* orthorhombic Zn$_7$S$_3$Se$_2$Te$_2$ (No. 44): Stillinger-Weber (force field) lowest zone-center optical phonon frequency (negative if imaginary) 47.91 cm-1
* monoclinic TaSbO$_5$ (No. 10), +2.4% (001) biaxial strain: MACE-MPA-0 (machine-learned potential) E$_{strain}$ 18.84 meV per atom, mean in-plane stress σ$_∥$ (positive = tensile) 8.485 GPa
* tetragonal Mg$_4$As$_2$Se (No. 123): SCAN DOS within ~0.2 eV of E$_F$ 0.397 states/eV per atom
* rhombohedral ZrWCB (No. 160), shear strain of +1.5% between the [0001] and [1$\bar{1}$00] directions: PET-OMat-S (machine-learned potential) E$_{strain}$ 1.800 meV per atom, shearing stress 3.228 GPa
* InGaAl2Sb4 (P-42m): GGA-PBEsol mean atomic volume 30 Å^3/atom
* L12 Pt$_3$Pb: GGA-PBEsol mean atomic volume 17 Å^3/atom [measured: volume = 16.71 Å³/atom (diffraction)]
* cubic SnC (No. 225): GGA-PBE mean atomic volume 14 Å^3/atom
* Ge2ZrSnO6 (R3m): LAK electron effective mass 0.73 m0
* Cs2PdI2F4 (C2/m), -0.5% [010] uniaxial strain: GGA-PBE unit-cell parameter b 7.340 Å
* MnBi$_2$S$_4$, isolated sheet: HSE ionization potential 6.4 eV
* LaCuSbCl (R3m): GGA-PBE electron effective mass 1.36 m0
* orthorhombic ZnPbS$_2$ (No. 59): GGA-PBEsol E$_f$ -0.5 eV atom⁻¹
* orthorhombic Al$_3$GaSb$_2$As$_2$ (No. 35): GGA-PBEsol hole conductivity effective mass (directional harmonic mean) 0.163 m0
* cubic BaTiO3 (Pm-3m): r²SCAN (remark: doubtful: it includes the strain energy of another functional's geometry) structural energy difference relative to the R3m form 4.88 meV per atom
* cubic La$_3$Zn (No. 221): GGA-PBEsol a-axis length 4.850 Å, density ρ 7.018 g/cm^3, mean NN distance 3.429 Å
* Mn2GaAl (Pmmm), spins alternating (100) planes: RPBE total magnetic moment per atom 0.0 μB/atom
* EuNi9Ge4 (I4/mcm): PBE+U a-axis length 7.972 Å, unit-cell parameter c 11.81 Å [measured: a = 7.957, c = 11.793 Å (CeNi8.5Si4.5 type)]
* hexagonal TiC (No. 194): rVV10 mean atomic volume 12 Å^3/atom [measured: TiC (Fm-3m): volume = 10.13 Å³/atom (diffraction)]
* L10 FeNi (No. 123), +1% (001) biaxial strain: rSCAN mean atomic volume 11 Å^3/atom [measured: unstrained FeNi (P4/mmm): volume = 11.49 Å³/atom (diffraction)]
* wurtzite MgS (No. 186), initially wurtzite: r2SCAN+D3(BJ) mean atomic volume 22 Å^3/atom [measured: MgS (Fm-3m): volume = 17.61 Å³/atom (diffraction)]
* triclinic CuH$_4$CoO$_4$ (No. 2), -1.6% uniaxial strain parallel to [100]: rVV10 largest local magnetic moment (spin contribution) 2.557 μB, E$_{strain}$ 0.427 meV per atom, uniaxial stress σ (positive in tension) -1.035 GPa
* famatinite Cu$_3$SbS$_4$, +2% (001) biaxial strain: PET-OMAD-S (machine-learned potential) E$_{strain}$ 2.775 meV per atom, mean in-plane stress σ$_∥$ (positive = tensile) 1.227 GPa
* Ruddlesden-Popper Sr2TiO4 (I4/mmm): GGA-PBE a-axis length 3.924 Å, unit-cell parameter c 12.68 Å, density ρ 4.883 g/cm^3, mean NN distance 2.126 Å, shortest Ti–neighbor distance in the first coordination shell 1.962 Å, maximum first-shell Ti–neighbour separation r$_{max}$ 2.004 Å [measured: a = 3.879, c = 12.593 Å (tetragonal layered perovskite, powder, from SrCO3 + TiO2, annealed 1100 C, X-ray diffraction), density = 4.7 g/cm³]
* trigonal TaSn$_4$S$_{10}$ (No. 164): rVV10 DOS within ~0.4 eV of E$_F$ 0.175 states/eV per atom